Computed values

Formula; Space group; Case; Functional; Result; expt.
orthorhombic H2 N1 Na1; Fddd; point defect C_N, 1 in 8; AM05; "computed widest gap near the Fermi level 1.208 eV; computed gap between filled and empty levels 1.208 eV"; -
ST12 germanium; -; -; DFT (PBE); "lattice constant a 6.013 Å; lattice constant c 7.171 Å"; a = 5.93, c = 6.98 Å (st12)
rhombohedral lithium bismuthate; R-3c; (11-20) slab, 8.1 Å film; DFT (PBEsol); surface energy 1.17 J/m2; -
zinc blende indium bismuthide; -; (110) slab, 4.7 Å film; DFT (PBEsol); electron affinity 3.69 eV; -
zinc blende gallium phosphide; F-43m; (110) slab, 7.8 Å film; DFT (PBEsol); ionization energy 5.41 eV; ionisation energy 6.01 eV ((110) face)
monoclinic Bi1 Ge2 Sb3 Se6 Te2; Cm; -; DFT (PBEsol); "mean distance from Te to its 2 nearest neighbours 2.923 Å; mean distance from Se to its 2 nearest neighbours 2.721 Å"; -
SnSeS; Imma; -; PBE+D3(BJ); "shear modulus (Hill average) 24.85 GPa; Young's modulus (Hill average) 61.34 GPa; energy of mixing from SnS2 and SnSe2 in the Fd-3m structure 0.671 meV/atom; Poisson's ratio (Hill average) 0.234; longitudinal speed of sound in a polycrystal 3.769 km/s; transverse speed of sound in a polycrystal 2.221 km/s"; -
monoclinic aluminum tantalate; C2/m; (100) slab, 11.6 Å film; HSE06@PBE; electron affinity 3.04 eV; -